- Pd$_2$La$_2$Ca (space group P4/mbm, #127), (101) slab, 12.7 Å film: WC theoretical band gap 0.00 eV
- Mg4Ag3Ge (space group R-3m), (11-20) surface, 9.3 Å film: HSE06 theoretical band gap 0.00 eV
- CoUP$_2$ (space group P4/nmm, #129): HSE06 theoretical band gap 0.00 eV
- PdSeO$_3$ (space group C2/m, #12), freestanding sheet, 2 layers: HISS theoretical band gap 3.24 eV [experiment: PdSeO3 (P21/m): optical gap 2.71 eV (nanostructure, 2 layers, UV-vis absorption)]